DFT results

| compound | symmetry | system | measured | functional | atomic volume [Å^3/atom] |
|---|---|---|---|---|---|
| Pd2AgB | R3m | - | - | AM05 | 13.6 |
| PbCd5S6 | R3 | - | - | AM05 | 26.4 |
| bcc wolfram | - | +1% uniaxial strain along [111] | unstrained W (Im-3m): volume = 15.85 Å³/atom (diffraction) | r2SCAN+rVV10 | 15.7 |
| Ti2VSi2 | P4/mbm | -0.5% uniaxial strain along [110] | - | HSE | 14.2 |
| RuAl2 | Cmcm | - | - | LDA | 13.4 |
| Zn6Se2TeS3 | P1 | - | - | r²SCAN | 22.0 |
| Ti4Cr | I4/m | +3% biaxial strain in the (001) plane | - | r²SCAN | 16.6 |
| MgCd2SeSTe | Cm | +3% biaxial strain in the (001) plane | - | HSE | 29.6 |
| InAl5As6 | R3 | - | - | GGA-PBEsol | 23.7 |
| Nb3IrNi2 | P4/mmm | - | - | HISS | 14.5 |
| WNi2 | Immm | - | - | OFR2 | 12.0 |
| CaVZnF6 | P312 | +1.2% biaxial strain in the (0001) plane | - | CAM-B3LYP | 13.4 |